First-principles data

Formula	Symmetry	System	Functional	Mean atomic volume [Å³ per atom]	experiment
δ-Ni2Al3	-	at 4 GPa	DFT-PBEsol	13.1	-
D022 TiAl3	I4/mmm	-	DFT-r2SCAN	15.6	-
NbVMo	I4mm	-	DFT-PBE	15.7	-
CsCl-type OsZr	-	-	rev-vdW-DF2	17.6	volume = 17.37 Å³/atom (diffraction)
ordered Sr0.5Ca0.5Fe2As2	Cmmm	-	DFT (LDA)	16.0	-
Cu3Au-type PdAu3	-	-	PET-MAD-S 1.6 (machine-learned potential)	17.1	-
calcium oxide (CaO)	-	+1.6% uniaxial strain along [111]	DFT-PBE	14.3	unstrained CaO (Fm-3m): volume = 13.97 Å³/atom (293 K, diffraction)
zinc-blende InP	F-43m	-1% uniaxial strain along [111]	PET-OMat-S+D3(BJ) (machine-learned potential)	25.4	unstrained InP (F-43m): volume = 25.03 Å³/atom (diffraction)
antifluorite magnesium plumbide	-	-	DFT-PBEsol	26.5	volume = 26.62 Å³/atom (diffraction)
antifluorite K2Se	Fm-3m	at 1 GPa	DFT-PBE	36.7	K2Se (Fm-3m) at ambient pressure: volume = 37.69 Å³/atom (diffraction)
Li3Si	Pm-3m	-	AM05	15.1	-
wurtzite boron phosphide	-	+1.6% biaxial strain in the (11-20) plane	PBE+rVV10L	12.0	unstrained BP (F-43m): volume = 11.77 Å³/atom (diffraction)
rock-salt rubidium iodide	-	-	DFT (LDA)	45.3	volume = 49.47 Å³/atom (diffraction)
cubic potassium tantalate	-	-4.5% uniaxial strain along [001]	DFT-PBEsol	12.3	unstrained KTaO3 (Pm-3m): volume = 12.69 Å³/atom (298 K, diffraction)
ReC2	P63/mmc	-	DFT-PBE	9.7	-
RuTaN	P4/nmm	-	DFT-PBE	12.1	-
AgInSn	R3m	-	DFT-PBEsol	22.6	-
AlScIn2N4	R3m	-	vdW-DF-cx	11.4	-
TaW2	I4/mmm	-	PBE+SOC	16.6	-
MoAl2	P4/mmm	-	EAM (force field)	22.0	-
B1 sodium fluoride	-	-2% uniaxial strain along [110]	DFT-PBE	12.9	unstrained NaF (Fm-3m): volume = 12.49 Å³/atom (341 K, diffraction)
rock-salt lanthanum monosulfide	-	-	DFT-PBEsol	24.5	volume = 24.24 Å³/atom (diffraction)
α-cristobalite silica	-	-	LAK	13.9	volume = 14.40 Å³/atom (338 K, diffraction)
gold (Au)	-	-	DFT-PBE	17.9	volume = 16.96 Å³/atom (diffraction)